## CuAu-type copper indium selenide
DFT (PBEsol) results
remark: without LO-TO splitting
highest Γ-point phonon frequency: 209 1/cm
lab value: CuInSe2 (I-42d): highest zone-centre phonon = 212 cm⁻¹ (unpolarised far-infrared reflectivity)

## tin monocarbide (space group R3m, #160)
rev-vdW-DF2 results
volume per atom: 17 Å³/atom

## Ba2GaPO6 (space group Pmm2, #25)
DFT (PBE) results
effective mass of electrons: 0.31 m_0

## copper monobromide (space group P63/mmc, #194)
PBE0 results
calculated bandgap: 2.4 eV
lab value: CuBr (cubic, F-43m): band gap = 2.94 eV (293 K)

## SnGe2S3 (space group I4/mmm, #139)
PET-MAD-S 1.6 (machine-learned potential) results
volume per atom: 22 Å³/atom

## silicon(IV) oxide (space group I41/amd, #141), ε_[100] = -2.4%, uniaxial
RPBE results
lowest q = 0 optical phonon frequency ν_opt (minus sign if imaginary): 324.0 1/cm

## Zr3NbMo2N6 (space group Cm, #8), +1% biaxial strain parallel to (010), zero out-of-plane strain
PET-MAD-S 1.6 (machine-learned potential) results
E_strained − E_unstrained: 4.386 meV/atom
average of the two in-plane principal stresses (tension taken as positive): 6.075 GPa

## In2SiO5 (space group Pnma, #62)
PBE+D4 results
remark: doubtful
direction-averaged hole mass m_h (harmonic mean): 3.626 m_0